Li3SbSe2Te2 [Cmm2] by GAM → volume 37.9 Å³ per atom
YTiC [P4/nmm, No. 129] by r2SCAN meta-GGA → computed band gap 0.00 eV
AuPO4 [C2/c, No. 15] by r2SCAN meta-GGA (remark: doubtful: two programs disagree under PBEsol) → mean linear thermal expansion coefficient at 300 K 6.024 10⁻⁶/K
BeAg2SnTeSe3 [P1, No. 1] by SOGGA → volume 24.8 Å³ per atom
Pd4AuIn [C2/m], at 3 GPa by r2SCAN meta-GGA (remark: without LO-TO splitting) → top optical phonon 202 cm⁻¹
CuGaS2 [Cc, No. 9] by PET-OMAD-S (machine-learned potential) (remark: without LO-TO splitting) → top optical phonon 351 cm⁻¹ [experimental value: CuGaS2 (chalcopyrite, I-42d): highest zone-centre phonon 372 cm⁻¹ (Raman spectroscopy)]
ordered MoS1.75Te0.25 [R3m, No. 160] by HSE06 hybrid DFT (remark: doubtful: the run may have ended in a false, metastable or unconverged electronic or spin state) → density of states within about 0.4 eV of the Fermi level 0.498 states/eV per atom
CGe3 [P-4m2] by GFN1-xTB (tight binding) (remark: without LO-TO splitting) → top optical phonon 442 cm⁻¹